Calculated properties

orthorhombic Al₂NP (space group #25); DFT-PBEsol; density of states within about 0.4 eV of the Fermi level 0.072 states/eV per atom; shear modulus (Hill average) 54.75 GPa; Young's modulus (Hill average) 138.9 GPa; Poisson's ratio (Hill average) 0.269; Vickers hardness (empirical estimate) 8.267 GPa; longitudinal speed of sound in a polycrystal 7.803 km/s
orthorhombic In₃Nb₂HfTi₆ (space group #65), ε_biax = -1.2% in the (001) plane; r2SCAN+rVV10+SOC; density of states within about 0.4 eV of the Fermi level 1.051 states/eV per atom; energy relative to the unstrained cell 2.407 meV/atom; mean in-plane stress, positive in tension -1.789 GPa
Mg2Al5In (space group C222); DFT-HSE06; density of states within about 0.4 eV of the Fermi level 0.335 states/eV per atom; highest zone-centre vibration of the computed cell 285.0 cm⁻¹; energy of mixing from MgIn3 and MgAl3 in the I4/mmm structure 37.62 meV/atom
monoclinic Zn₆ZrHfY₄ (space group #12); WC; density of states within about 0.4 eV of the Fermi level 0.921 states/eV per atom
hexagonal VRu₃Ta₂N₆ (space group #187), constrained to the Ta₂Nb₃VN₆ lattice; LAK; density of states within about 0.4 eV of the Fermi level 0.736 states/eV per atom
monoclinic Sc₂YLa₃Se₃S₃ (space group #8), constrained to the La₃YLu₂Se₃S₃ lattice; DFT-PBEsol; density of states within about 0.4 eV of the Fermi level 0.508 states/eV per atom
triclinic AgCuMo₈ (space group #2); r2SCAN+SOC; density of states within about 0.4 eV of the Fermi level 0.847 states/eV per atom
monoclinic NbCa₅O₆ (space group #12); MS-PBEl (remark: doubtful: a missing or small moment may come from starting with too little spin, or none); density of states within about 0.4 eV of the Fermi level 0.527 states/eV per atom
monoclinic BiIn₆Sb₂Te₂Se (space group #12); DFT-PBEsol; density of states within about 0.4 eV of the Fermi level 0.384 states/eV per atom; shear modulus (Hill average) 22.94 GPa; Young's modulus (Hill average) 60.17 GPa; highest zone-centre vibration of the computed cell 144.5 cm⁻¹; Poisson's ratio (Hill average) 0.312; longitudinal speed of sound in a polycrystal 3.381 km/s
trigonal Ti₄HfS₄Se₆ (space group #156), -3.6% uniaxial deformation along [11̄00]; DFT (LDA); density of states within about 0.4 eV of the Fermi level 0.350 states/eV per atom
tetragonal Lu₂Ba₃O₇ (space group #139); r2SCAN+SOC; density of states within about 0.4 eV of the Fermi level 0.851 states/eV per atom
rhombohedral Be₃ZnMg₂As₃H₃ (space group #146); SOGGA; density of states within about 0.4 eV of the Fermi level 0.128 states/eV per atom
ZrTi2CdIn2 (space group I4/mmm); r2SCAN+SOC; density of states within about 0.4 eV of the Fermi level 0.823 states/eV per atom
hexagonal manganese diboride (space group #194), constrained to the WB₂ lattice; DFT-PBEsol; density of states within about 0.4 eV of the Fermi level 0.591 states/eV per atom; spin polarisation near the Fermi level 33.21 %; largest spin moment on one atom 2.006 μB; vs expt.: unstrained MnB2 (P6/mmm): ordered moment = 2.6 μB (powder, for Mn, neutron diffraction)
orthorhombic AlWNb (space group #74); rev-vdW-DF2; density of states within about 0.4 eV of the Fermi level 0.661 states/eV per atom
orthorhombic WHf₃O₈ (space group #71), constrained to the Ir₃WO₈ lattice; r2SCAN+D3(BJ)-ATM; density of states within about 0.4 eV of the Fermi level 0.459 states/eV per atom
monoclinic Nb₂PdS₄Se₂ (space group #12); rVV10; density of states within about 0.4 eV of the Fermi level 0.187 states/eV per atom; highest zone-centre vibration of the computed cell 357.1 cm⁻¹
tetragonal Pb₂Mn (space group #140); r2SCAN+SOC (remark: not the ground state); density of states within about 0.4 eV of the Fermi level 0.585 states/eV per atom; largest spin moment on one atom 4.067 μB; largest orbital moment on one atom, in size 0.047 μB
1T-titanium diselenide; HSE06+D3(BJ); density of states within about 0.4 eV of the Fermi level 0.184 states/eV per atom
trigonal As₅P₃ (space group #156); r2SCAN+D3(BJ); density of states within about 0.4 eV of the Fermi level 0.124 states/eV per atom; highest zone-centre vibration of the computed cell 407.1 cm⁻¹; energy of mixing from P and As in the P-3m1 structure 32.17 meV/atom
monoclinic HgSn₃Pb₂Te₆ (space group #8); rVV10; density of states within about 0.4 eV of the Fermi level 0.325 states/eV per atom
hexagonal Rh₃ScB₂ (space group #191); DFT-r2SCAN; density of states within about 0.4 eV of the Fermi level 0.406 states/eV per atom
tetragonal PtCoMn₂ (space group #123); rev-vdW-DF2+SOC; density of states within about 0.4 eV of the Fermi level 1.356 states/eV per atom; largest spin moment on one atom 1.438 μB; largest orbital moment on one atom, in size 0.021 μB
orthorhombic Nb₈AsP₇ (space group #35), ε_biax = +0.8% in the (010) plane; DFT-PBEsol; density of states within about 0.4 eV of the Fermi level 0.264 states/eV per atom; energy relative to the unstrained cell 2.046 meV/atom; mean in-plane stress, positive in tension 2.504 GPa